| compound | symmetry | system | theory | average volume per atom [Å³/atom] | measured |
|---|---|---|---|---|---|
| Ca6N2PAs | P4/mmm | - | PBEsol | 20.6 | - |
| SrI₂ | Fm-3m | (001) in-plane biaxial strain of +1.5% | PBE+D3(BJ) | 42.8 | unstrained SrI2 (Pbca): volume 41.18 Å³/atom (diffraction) |
| cubic RbCdCl3 | Pm-3m | - | PBE | 29.3 | RbCdCl3 (Pnma): volume 26.90 Å³/atom (diffraction) |
| VCrO₄ | Cmmm | relaxed from Cmmm | MACE-MPA-0 (machine-learned potential) | 10.2 | VCrO4 (Cmcm): volume 11.38 Å³/atom (diffraction) |